{"compound": "HfAl48Ge11O96", "space_group": "C2/m", "method": "r²SCAN", "volume [Å³/atom]": 9.9}
{"compound": "LaRbS4", "space_group": "P4/nbm", "method": "r2SCAN+rVV10", "volume [Å³/atom]": 26.0}
{"compound": "GaFe", "space_group": "P4/mmm", "method": "r2SCAN+rVV10", "volume [Å³/atom]": 12.7, "observed": "GaFe (R-3m): volume 13.33 Å³/atom (diffraction)"}
{"compound": "Ca7Zr8GeB16O48", "space_group": "R3", "method": "PBE0", "volume [Å³/atom]": 11.4}
{"compound": "Hf4BeN2", "space_group": "Cmcm", "method": "r²SCAN", "volume [Å³/atom]": 14.2}
{"compound": "Rh3Mg2Si", "space_group": "P4132", "method": "r²SCAN", "volume [Å³/atom]": 15.2}
{"compound": "VCaO2", "space_group": "R-3m", "method": "r2SCANh", "volume [Å³/atom]": 11.5}
{"compound": "Mo2F", "space_group": "Pbcn", "method": "r²SCAN", "volume [Å³/atom]": 14.1}
{"compound": "ordered In0.5Ga0.5O", "space_group": "Ima2", "method": "r²SCAN", "volume [Å³/atom]": 14.7}
{"compound": "K4ReO4", "space_group": "C2/m", "method": "r²SCAN", "volume [Å³/atom]": 19.5}
{"compound": "In3HgZr2", "space_group": "Cmmm", "method": "r²SCAN", "volume [Å³/atom]": 21.9}
{"compound": "TiMnSe4", "space_group": "P2/m", "method": "optB88-vdW", "volume [Å³/atom]": 21.6}
{"compound": "VTi7N8", "space_group": "Fm-3m", "method": "r2SCAN+rVV10", "volume [Å³/atom]": 9.4}
{"compound": "Ca2NCl", "space_group": "R-3m", "method": "HSE", "volume [Å³/atom]": 19.1}
{"compound": "Al15Ga32InO72", "space_group": "P3", "method": "r²SCAN", "volume [Å³/atom]": 9.3}
{"compound": "CdMg2Se3", "space_group": "Cc", "method": "r2SCAN+rVV10", "volume [Å³/atom]": 26.8}